Computed values

* SnGeSe2, freestanding sheet, in-plane ε_xx = ε_yy = +3.6%: DFT (LDA) ionisation energy 5.17 eV
* MoTe2 [P21/m]: SevenNet-l3i5 (machine-learned potential) (remark: doubtful: it includes the strain energy of another functional's geometry) formation energy per atom -0.28 eV atom⁻¹ [experimental value: formation enthalpy -84 kJ/mol (powder, 298.15 K, quoted from O'Hare and Hope)]